First-principles data

Sc2ZrIn (P4/mmm, no. 123) by PBEsol → electronic DOS in a window of about ±0.2 eV centered on the Fermi energy 0.966 states/eV per atom, ⟨v_F⟩ 2.796 10⁵ m/s, Hill-averaged shear modulus G_H 44.46 GPa, Hill Young's modulus E_H 111.8 GPa, c11 132.9 GPa, c12 30.46 GPa
Mg2Pd (P-3m1, no. 164) by PBEsol (remark: without LO-TO splitting) → ω_max(Γ) 340 cm⁻¹
TaRhNi (P63/mmc) by PET-OMat-S (machine-learned potential) → B_0 241 GPa
CuNbO3 (C2/m, no. 12) by r2SCAN+D3(BJ)-ATM → calculated smallest direct gap 1.287 eV; vs measured: smallest direct gap 2.09 eV (powder, diffuse reflectance)
hcp In (P63/mmc) by HSE06 → electronic DOS in a window of about ±0.2 eV centered on the Fermi energy 0.422 states/eV per atom, ⟨v_F⟩ 15.23 10⁵ m/s
Cu2GeO3 (Cc, no. 9) by optB88-vdW → E_form -0.95 eV atom⁻¹
Fe3PtB2 (Fmm2, no. 42), at the lattice parameters of Fe3NiB2 by PBEsol → lowest ω_opt(Γ) (< 0 if imaginary) 93.39 cm⁻¹
ordered Cd0.5Zn0.5Se (P-4m2, no. 115) by PBEsol (remark: without LO-TO splitting) → ω_max(Γ) 203 cm⁻¹